Within PBE+U, Na2NiV3O10 in #6 is found to have an a of 5.232 angstrom, a unit-cell parameter b of 3.621 angstrom, a cell parameter along the c axis of 11.60 angstrom and a cell angle beta (conventional cell) of 90.10 deg.

Within DFT (r2SCAN), Nb2WTiO8 in #6 is found to have a density of states N(E) averaged over approximately E_F ± 0.4 eV of 0.452 states/eV per atom.

ScYAl2As4 in I4/mmm was studied in DFT (r2SCAN), where its atomic volume equals 21.0 Å³/atom.

Within DFT (PBE), BaSrTi2O6 in #8 (+1.5% (001) biaxial strain) is found to have an atomic volume of 13.0 Å³/atom.

Experiment gives unstrained ZnWO4 (P2/c) a volume of 11.07 Å³/atom (293 K, diffraction). Within PET-OMat-S+D3(BJ) (machine-learned potential), wolframite-type ZnWO4 (+2% (100) biaxial strain) is found to have an atomic volume of 11.6 Å³/atom.

Within optB88-vdW, Sc3GaO6 in #146 (same cell size and shape as In3GaO6) is found to have a calculated direct band gap of 4.145 eV.

Ta2GeTe in #44 was studied in DFT (PBE), where its density of states N(E) averaged over approximately E_F ± 0.2 eV equals 0.248 states/eV per atom and its average electron speed at the Fermi level equals 3.777 10⁵ m/s.

Within DFT (PBEsol), a nanosheet of MgIn2Se4 is found to have an IP of 5.28 eV.